DFT results

r²SCAN+U gives WNiYO6 [Pna2_1] a max. atomic moment of 1.07 μB, a μ0M of 0.11 T and a magnetic energy difference ΔE = E_other − EFM (lowest-energy other order) of 2 meV per magnetic atom.

r²SCAN gives Sn6Ni2Co5Sb [P6/mmm] (remark: the magnetic order is undecided) a max. atomic moment of 1.09 μB, a μ0M of 0.00 T, an absolute DOS spin polarization at EF of 2 % and a magnetic energy difference ΔE = E_other − EFM (lowest-energy other order) of -28 meV per magnetic atom.

r²SCAN predicts that PdNi2Co3 [C2/m] has a max. atomic moment of 1.99 μB, a μ0M of 1.26 T, an absolute DOS spin polarization at EF of 65 % and a magnetic energy difference ΔE = E_other − EFM (lowest-energy other order) of 13 meV per magnetic atom.

r²SCAN gives Ni7Mn4Si6 [Im-3m] a max. atomic moment of 3.79 μB, a μ0M of 0.00 T, an absolute DOS spin polarization at EF of 0.00 % and a magnetic energy difference ΔE = E_other − EFM (lowest-energy other order) of -50 meV per magnetic atom.

r²SCAN gives La3Y2Ge3 [P63/mcm] (remark: the magnetic order is undecided) a max. atomic moment of 0.23 μB, a μ0M of 0.13 T, an absolute DOS spin polarization at EF of 16 % and a magnetic energy difference ΔE = E_other − EFM (lowest-energy other order) of 3.5 meV per magnetic atom.

r²SCAN predicts that Co3Pd [P4/nmm] has a max. atomic moment of 2.10 μB, a μ0M of 1.45 T, an absolute DOS spin polarization at EF of 63 % and a magnetic energy difference ΔE = E_other − EFM (lowest-energy other order) of 6 meV per magnetic atom.

r²SCAN+rVV10 predicts that Ag2Zr5Sb [I4/mcm] has a max. atomic moment of 0.52 μB, a μ0M of 0.00 T and an absolute DOS spin polarization at EF of 0.00 %.

r²SCAN predicts that ThMnSi [P4/nmm] has a max. atomic moment of 3.50 μB, a μ0M of 0.00 T, an absolute DOS spin polarization at EF of 0.00 % and a magnetic energy difference ΔE = E_other − EFM (lowest-energy other order) of -145 meV per magnetic atom.

r²SCAN predicts that Ru15Ti16Sb [R3m] has a max. atomic moment of 1.18 μB, a μ0M of 0.00 T, an absolute DOS spin polarization at EF of 0.00 % and a magnetic energy difference ΔE = E_other − EFM (lowest-energy other order) of -10 meV per magnetic atom.

r²SCAN+U predicts that Ti5ReO12 [P-1] has a max. atomic moment of 0.73 μB, a μ0M of 0.00 T and a magnetic energy difference ΔE = E_other − EFM (lowest-energy other order) of -89 meV per magnetic atom.

r²SCAN gives ZrY2C2 [P-3m1] (remark: the magnetic order is undecided) a max. atomic moment of 0.03 μB, a μ0M of 0.05 T and an absolute DOS spin polarization at EF of 14 %.

r²SCAN+U gives La2NiO4 [P42/ncm] a max. atomic moment of 1.61 μB, a μ0M of 0.00 T and a magnetic energy difference ΔE = E_other − EFM (lowest-energy other order) of -119 meV per magnetic atom. As measured, La2NiO4 (P42/ncm) has an ordered moment of 1.7 μB (for Ni, roughly).

r²SCAN gives FeN (iron mononitride) [F-43m] a max. atomic moment of 3.18 μB, a μ0M of 0.00 T and a magnetic energy difference ΔE = E_other − EFM (lowest-energy other order) of -275 meV per magnetic atom.

r²SCAN+rVV10 predicts that MoTa3S8 [P6_3/mmc] (remark: the magnetic order is undecided) has a max. atomic moment of 0.23 μB, a μ0M of 0.00 T and an absolute DOS spin polarization at EF of 0.00 %.

r²SCAN+rVV10 gives CrTaO4 (chromium tantalate) [I4_1md] a max. atomic moment of 2.39 μB, a μ0M of 0.00 T and a magnetic energy difference ΔE = E_other − EFM (lowest-energy other order) of -3 meV per magnetic atom.

r²SCAN predicts that Ti4Cu3YO12 [Im-3] (remark: the magnetic order is undecided) has a max. atomic moment of 0.49 μB, a μ0M of 0.11 T, an absolute DOS spin polarization at EF of 100 % and a magnetic energy difference ΔE = E_other − EFM (lowest-energy other order) of 2 meV per magnetic atom.

r²SCAN predicts that ThTcCoSi2 [Cccm] (remark: the magnetic order is undecided) has a max. atomic moment of 0.60 μB, a μ0M of 0.00 T, an absolute DOS spin polarization at EF of 0.00 % and a magnetic energy difference ΔE = E_other − EFM (lowest-energy other order) of -2 meV per magnetic atom.

r²SCAN gives NiCo3Mo2Nb2Si4 [P1] a max. atomic moment of 0.68 μB, a μ0M of 0.00 T, an absolute DOS spin polarization at EF of 0.00 % and a magnetic energy difference ΔE = E_other − EFM (lowest-energy other order) of -7 meV per magnetic atom.

r²SCAN+U predicts that FeK2GeSi2O9 [P2_1/m] (remark: the magnetic order is undecided) has a max. atomic moment of 3.32 μB, a μ0M of 0.24 T, an absolute DOS spin polarization at EF of 100 % and a magnetic energy difference ΔE = E_other − EFM (lowest-energy other order) of 0.0 meV per magnetic atom.

r²SCAN gives Al2IrO6 [P42/mnm] a max. atomic moment of 0.34 μB, a μ0M of 0.00 T, an absolute DOS spin polarization at EF of 0.00 % and a magnetic energy difference ΔE = E_other − EFM (lowest-energy other order) of -13 meV per magnetic atom.

r²SCAN predicts that Co2P (dicobalt phosphide) [P4/nmm] has a max. atomic moment of 1.09 μB, a μ0M of 0.00 T, an absolute DOS spin polarization at EF of 0.00 % and a magnetic energy difference ΔE = E_other − EFM (lowest-energy other order) of -19.8 meV per magnetic atom.

r²SCAN gives NiCo2Si [Cmcm] a max. atomic moment of 1.54 μB, a μ0M of 0.00 T, an absolute DOS spin polarization at EF of 0.00 % and a magnetic energy difference ΔE = E_other − EFM (lowest-energy other order) of -38 meV per magnetic atom.

r²SCAN gives SnMnFe2 [P4/mmm] a max. atomic moment of 3.38 μB, a μ0M of 1.71 T, an absolute DOS spin polarization at EF of 46 % and a magnetic energy difference ΔE = E_other − EFM (lowest-energy other order) of 31 meV per magnetic atom. As measured, SnMnFe2 (P63/mmc) has a saturation moment per atom of 1.468 μB (polycrystal, 10 K).

r²SCAN predicts that Ti4Sb3Te [P6_3/mmc] has a max. atomic moment of 0.90 μB, a μ0M of 0.00 T, an absolute DOS spin polarization at EF of 0.00 % and a magnetic energy difference ΔE = E_other − EFM (lowest-energy other order) of -42 meV per magnetic atom.

r²SCAN predicts that MgMn6Sn4Si2 [P6/mmm] has a max. atomic moment of 3.30 μB, a μ0M of 0.00 T, an absolute DOS spin polarization at EF of 0.00 % and a magnetic energy difference ΔE = E_other − EFM (lowest-energy other order) of -34 meV per magnetic atom.

r²SCAN predicts that V3CrO9 [C2/c] has a max. atomic moment of 2.29 μB, a μ0M of 0.00 T and a magnetic energy difference ΔE = E_other − EFM (lowest-energy other order) of -5 meV per magnetic atom.

r²SCAN predicts that orthorhombic VCaO3 [Pnma] has a max. atomic moment of 0.82 μB, a μ0M of 0.22 T, an absolute DOS spin polarization at EF of 100 % and a magnetic energy difference ΔE = E_other − EFM (lowest-energy other order) of 5 meV per magnetic atom.

r²SCANh predicts that V2CuO5 [P-1] (remark: the magnetic order is undecided) has a max. atomic moment of 0.74 μB and a μ0M of 0.13 T.

r²SCAN gives TiV2Tc2Co [P-3m1] a max. atomic moment of 1.46 μB, a μ0M of 0.20 T, an absolute DOS spin polarization at EF of 38 % and a magnetic energy difference ΔE = E_other − EFM (lowest-energy other order) of 14 meV per magnetic atom.

r²SCAN+U+rVV10 gives RhCrCl6 [R3] a max. atomic moment of 2.73 μB, a μ0M of 0.20 T and a magnetic energy difference ΔE = E_other − EFM (lowest-energy other order) of 0.5 meV per magnetic atom.

r²SCAN gives W2Co2KCs3N7 [Cmcm] (remark: the magnetic order is undecided) a max. atomic moment of 2.17 μB, a μ0M of 0.00 T and an absolute DOS spin polarization at EF of 0.00 %.

r²SCAN predicts that Ta4Ir4Sr7KO24 [P-4] (remark: the magnetic order is undecided) has a max. atomic moment of 0.11 μB, a μ0M of 0.02 T, an absolute DOS spin polarization at EF of 57 % and a magnetic energy difference ΔE = E_other − EFM (lowest-energy other order) of 3 meV per magnetic atom.